- InGa4P5 (I-4), Hg_Ga center, on 1 of 12 sublattice sites: GAM theoretical width of the largest electronic gap close to EF 1.792 eV, theoretical HOMO-LUMO energy gap ΔEHL 0.000 eV
- Li4NCl (C2/m), under -1.5% of biaxial strain in the (10-10) plane (on the ordered crystal's own axes): BLYP theoretical width of the largest electronic gap close to EF 2.043 eV, theoretical HOMO-LUMO energy gap ΔEHL 2.043 eV
- alpha-Li2O, Mo_Li center, on 1 of 32 sublattice sites: DFT (r2SCAN) (remark: doubtful) theoretical width of the largest electronic gap close to EF 2.284 eV; vs lab value: undoped Li2O (Fm-3m): band gap = 8.0 eV
- MgNi2IrO6 (R3), Co substituting for Ni (site 1 of 2), 1 in 8: hybrid DFT (HSE06) (remark: doubtful) theoretical width of the largest electronic gap close to EF 0.224 eV, theoretical HOMO-LUMO energy gap ΔEHL 0.000 eV, total spin magnetic moment of the cell 3 Bohr magnetons, largest single-site spin moment (m_max) 1.586 Bohr magnetons
- Mg2Cd3SSe4 (Cm), S_i^{×} center, 30 atoms per supercell: DFT (r2SCAN) theoretical width of the largest electronic gap close to EF 1.710 eV, theoretical HOMO-LUMO energy gap ΔEHL 1.710 eV
- SrLaAgS2Te (Cmcm), neutral Te interstitial, 36-atom cell: GW (G₀W₀@PBEsol) theoretical width of the largest electronic gap close to EF 1.907 eV, theoretical HOMO-LUMO energy gap ΔEHL 1.907 eV
- Na3LaCl6 (R-3): AM05 theoretical width of the largest electronic gap close to EF 4.598 eV, theoretical HOMO-LUMO energy gap ΔEHL 4.598 eV
- BeZn4Te5 (R3m), Ga_Zn center (site 3 of 4), on 1 of 16 sublattice sites: PBEsol+D3 (remark: doubtful: the moment doesn't fit the electron count, so bands are partly filled on this k-mesh) theoretical width of the largest electronic gap close to EF 0.810 eV, theoretical HOMO-LUMO energy gap ΔEHL 0.000 eV
- rock-salt GaN, Al_Ga center, on 1 of 27 sublattice sites: PBEsol0 theoretical width of the largest electronic gap close to EF 2.598 eV, theoretical HOMO-LUMO energy gap ΔEHL 2.598 eV; vs lab value: undoped GaN (hexagonal): band gap = 3.4 eV (298 K, direct, approximate)
- HfPb5O8 (Cccm), near configuration: DD-RSH-CAM+SOC theoretical width of the largest electronic gap close to EF 3.143 eV, theoretical HOMO-LUMO energy gap ΔEHL 3.143 eV
- GeSiO4 (I-4), Al_Ge center, on 1 of 5 sublattice sites: DD-RSH-CAM (remark: doubtful: the k-mesh, or the interpolation on it, may be too coarse) theoretical width of the largest electronic gap close to EF 6.722 eV, theoretical HOMO-LUMO energy gap ΔEHL 0.000 eV
- Mg3In2Ge3N8 (P-4), Zn_Mg center (site 1 of 2), on 1 of 6 sublattice sites: hybrid DFT (HSE06) theoretical width of the largest electronic gap close to EF 2.579 eV, theoretical HOMO-LUMO energy gap ΔEHL 2.579 eV
- Ca3ScCoO6 (R-3c), Ir_Co center, on 1 of 4 sublattice sites: DFT (PBEsol) theoretical width of the largest electronic gap close to EF 1.478 eV, theoretical HOMO-LUMO energy gap ΔEHL 1.478 eV
- InGaN2 (Pc): hybrid DFT (HSE06) theoretical width of the largest electronic gap close to EF 1.656 eV, theoretical HOMO-LUMO energy gap ΔEHL 1.656 eV; vs lab value: In0.5Ga0.5N (alloy, wurtzite, P63mc): band gap = 1.75 eV (film, 295 K, optical absorption)
- Ba3In2P4 (C2/c), Si_P center (site 1 of 2), on 1 of 16 sublattice sites: hybrid DFT (HSE06) theoretical width of the largest electronic gap close to EF 0.845 eV, theoretical HOMO-LUMO energy gap ΔEHL 0.704 eV, total spin magnetic moment of the cell 1 Bohr magnetons, largest single-site spin moment (m_max) 0.351 Bohr magnetons
- CdInPS (R3m): RS-DDH theoretical width of the largest electronic gap close to EF 1.450 eV, theoretical HOMO-LUMO energy gap ΔEHL 1.450 eV